First-principles data

VOCl in #59 by rVV10 → average volume per atom 16.4 Å³ per atom; vs expt.: volume = 16.44 Å³/atom (diffraction)
radium zinc tungsten oxide (Ra2ZnWO6) in #225 by hybrid DFT (HSE06) → average volume per atom 14.0 Å³ per atom